compound, space group, case, lab value, method, calculated band gap [eV]
triclinic Mo₂O₂ICl₇, P1, -, -, HSE, 1.26
hexagonal Mo₂Ga₂C, P6₃/mmc, "uniaxial ε_[0001] = +1.6%, ε⊥ = 0", "unstrained Mo2Ga2C (P63/mmc): band gap = 0 eV (metallic, no gap)", GGA-PBEsol, 0.00
monoclinic CuBi₂S₃F, P2₁/m, "uniaxial ε_[010] = +2%, ε⊥ = 0", -, r²SCAN, 0.18
orthorhombic Ga₃Al₃N₅P, Pmm2, -1% [010] uniaxial strain, -, r2SCAN-L, 0.00
monoclinic Rb₄ZnCdSiSn, Cm, -, -, HSE, 0.70
rhombohedral Ag₂HfSO₆, R3, -, -, HSE, 2.37
Sn2N2BrI, Pmm2, -, -, B1WC, 1.51
cubic hydrogen chloride, Pm3̄m, at p = 1.5 GPa, -, HSE, 0.00
tetragonal LuScCu₂O₂Se₂, P4mm, "uniaxial ε_[110] = -4.5%, ε⊥ = 0", -, HSE, 2.39
PbZn3SSe3, P3m1, -, -, GGA-PBEsol, 0.68
monoclinic Sc₂Nb₂Fe₂SiGe₃, Cm, -0.75% equibiaxial strain in (100), -, r²SCAN, 0.00
tetragonal Sr₃Sc₂O₆, I4/mmm, sheared by +6.75% between the [100] and [001] axes, -, GW (G0W0@r2SCAN), 4.10
orthorhombic SrCuS₂, Cmcm, -, -, r²SCAN, 0.00
tetragonal RhCo₃Ni₂Ga₆, I4/mmm, +3% equibiaxial strain in (110), -, GGA-PBEsol, 0.00
tetragonal HoY₂O₄I, P4/mmm, using the HoBi₂O₄I cell parameters, -, r²SCAN, 2.21
monoclinic Sr₃MoO₆, P2₁/c, "+2% equibiaxial strain in (100), other strain components zero", -, GGA-PBEsol, 2.27
CaO, P63mc, -, "CaO (NaCl type, Fm-3m): band gap = 7.0 eV (approximate value)", HSE, 4.77
monoclinic Y₂Mn₂Ga₂B, C2/m, +0.5% equibiaxial strain in (100), -, SOGGA, 0.00
rhombohedral Cu₃Se₂, R32, at p = 16 GPa, -, OFR2, 0.00
orthorhombic IrGa, Pnma, -, -, r2SCAN+SOC, 0.00
monoclinic Ga₃Al₃Sb₂PAs₃, Cm, -1.5% [100] uniaxial strain, -, HSE, 1.36
orthorhombic Ti₇CoCu₈, Pmm2, -3% [001] uniaxial strain, -, GGA-PBEsol, 0.00
6H-ZnS, P63mc, -, band gap = 3.84 eV (6H), HSE, 3.33
tetragonal Na₂H₄GaO₄Cl, P4/nmm, -, -, GW (G0W0@r2SCAN), 7.33
Cu2B2S3Se, Pc, -3% uniaxial strain along [100], -, HSE, 2.41
monoclinic SbSe₂, C2, -, -, HSE06+D3, 1.27
β-magnesium molybdate, -, +1.5% [100] uniaxial strain, "unstrained MgMoO4 (C2/m): band gap = 4.97 eV (single crystal, optical absorption edge)", GGA-PBEsol, 3.67
orthorhombic Ag₂ZnGeS₂Se₂, Fmm2, -, -, mBEEF, 0.60
rhombohedral Ge₃Ga₂Se₃Te₃, R3m, -, -, HSE, 0.00
monoclinic C₃H₃BrN₂S₃, P2₁/m, -1.5% equibiaxial strain in (001), -, HSEsol, 2.17
beta-Mn2V2O7, C2/m, -2.4% biaxial strain in the (001) plane, "unstrained Mn2V2O7 (beta, monoclinic thortveitite-like, C2/m): band gap = 1.75 eV (powder, UV-vis diffuse reflectance)", HSE, 2.41
hexagonal InAl₃Te₄, P6₃mc, -, -, DFT-LDA, 0.74